First-principles data

VNbWRu3 [P4mm], biaxially strained by +1.6% in the (001) plane by LDA (VWN) -> electronic DOS in a window of about ±0.2 eV centered on the Fermi energy 0.966 states/eV per atom
Ni3AgIn5 [I-4m2], with the lattice vectors of Au3AgIn5 by LDA -> electronic DOS in a window of about ±0.2 eV centered on the Fermi energy 0.602 states/eV per atom
L10 CoPt [P4/mmm], -0.75% biaxial strain in the (001) plane by PBEsol -> electronic DOS in a window of about ±0.2 eV centered on the Fermi energy 1.057 states/eV per atom, average Fermi velocity 3.944 10⁵ m/s, spin polarization near the Fermi level -61.99 %, largest single-site spin moment (m_max) 1.837 μ_B, avg. in-plane stress (+ = tension) -3.205 GPa [experiment: CoPt (P4/mmm): ordered moment 1.7 μB (for Co, on a powder)]
Ni4InSn2Sb [I4/mmm] by PBEsol -> electronic DOS in a window of about ±0.2 eV centered on the Fermi energy 0.636 states/eV per atom
Sr4Pd3Sn [Pmm2] by LDA -> electronic DOS in a window of about ±0.2 eV centered on the Fermi energy 0.560 states/eV per atom
MgTiCdGa [Pmmm], -1.5% biaxial strain in the (010) plane, other dimensions held by r2SCAN -> electronic DOS in a window of about ±0.2 eV centered on the Fermi energy 0.443 states/eV per atom, average Fermi velocity 4.541 10⁵ m/s, E(ε) − E(0) 6.064 meV/atom, avg. in-plane stress (+ = tension) -3.406 GPa
Ru3Ir2Cu2 [R-3m] by r2SCAN -> electronic DOS in a window of about ±0.2 eV centered on the Fermi energy 0.828 states/eV per atom
Fe2Pt3Ni2 [I4mm] by HISS -> electronic DOS in a window of about ±0.2 eV centered on the Fermi energy 0.306 states/eV per atom, spin polarization near the Fermi level -29.08 %, largest single-site spin moment (m_max) 3.575 μ_B
NbMnRuGa [F-43m], biaxially strained by -4.5% in the (001) plane by LDA (VWN) -> electronic DOS in a window of about ±0.2 eV centered on the Fermi energy 0.942 states/eV per atom, average Fermi velocity 2.332 10⁵ m/s, spin polarization near the Fermi level -47.78 %, largest single-site spin moment (m_max) 0.589 μ_B
HfTiSiGe [P21/m] by PBEsol+SOC -> electronic DOS in a window of about ±0.2 eV centered on the Fermi energy 0.383 states/eV per atom
Fe3GeO4 [I-42m], external pressure of 1.5 GPa by LDA+U (remark: not the ground state) -> electronic DOS in a window of about ±0.2 eV centered on the Fermi energy 0.375 states/eV per atom, spin polarization near the Fermi level -100 %, largest single-site spin moment (m_max) 3.845 μ_B
TaNbNi [Fmmm] by HSEsol -> electronic DOS in a window of about ±0.2 eV centered on the Fermi energy 0.808 states/eV per atom
monoclinic NbTe2, +2.25% axial strain in the [010] direction by r2SCAN -> electronic DOS in a window of about ±0.2 eV centered on the Fermi energy 0.409 states/eV per atom, E(ε) − E(0) 3.068 meV/atom, uniaxial stress σ (positive in tension) 1.647 GPa
TiPdHg2 [P4/mmm] by PBEsol (remark: not the ground state) -> electronic DOS in a window of about ±0.2 eV centered on the Fermi energy 1.072 states/eV per atom, spin polarization near the Fermi level 27.77 %, largest single-site spin moment (m_max) 0.987 μ_B
RuMo2SiN2 [P4mm] by r²SCAN+rVV10 -> electronic DOS in a window of about ±0.2 eV centered on the Fermi energy 0.766 states/eV per atom
Ag2AuSn [P4/mmm] by PBEsol -> electronic DOS in a window of about ±0.2 eV centered on the Fermi energy 0.314 states/eV per atom, average Fermi velocity 11.14 10⁵ m/s
ErIrSi3 [I4mm], +0.8% axial strain in the [001] direction by PBEsol+SOC -> electronic DOS in a window of about ±0.2 eV centered on the Fermi energy 1.350 states/eV per atom, largest single-site spin moment (m_max) 2.351 μ_B, max. abs. orbital moment on a single atom 3.593 μ_B
Ti2FeGa [F-43m], with the lattice vectors of Mn2FeGa by AM05 -> electronic DOS in a window of about ±0.2 eV centered on the Fermi energy 1.302 states/eV per atom, average Fermi velocity 1.898 10⁵ m/s, spin polarization near the Fermi level 5.88 %, largest single-site spin moment (m_max) 0.069 μ_B
PbSiP2 [I-42d] by PBEsol -> electronic DOS in a window of about ±0.2 eV centered on the Fermi energy 0.023 states/eV per atom
ReHfSe4 [Cmmm] by rMS-RPBEl -> electronic DOS in a window of about ±0.2 eV centered on the Fermi energy 0.608 states/eV per atom, spin polarization near the Fermi level -19.45 %, largest single-site spin moment (m_max) 0.964 μ_B
W5Ta [P4/mmm], +2% biaxial strain in the (001) plane by rev-vdW-DF2 -> electronic DOS in a window of about ±0.2 eV centered on the Fermi energy 0.399 states/eV per atom
NbSbTe [P4/nmm], on the lattice of PuSbTe by LDA -> electronic DOS in a window of about ±0.2 eV centered on the Fermi energy 1.061 states/eV per atom
VNi5As [P4/mmm] by PBEsol -> electronic DOS in a window of about ±0.2 eV centered on the Fermi energy 0.976 states/eV per atom, spin polarization near the Fermi level 33.06 %, largest single-site spin moment (m_max) 0.591 μ_B
InSbS2 [P2/m] by BEEF-vdW -> electronic DOS in a window of about ±0.2 eV centered on the Fermi energy 0.139 states/eV per atom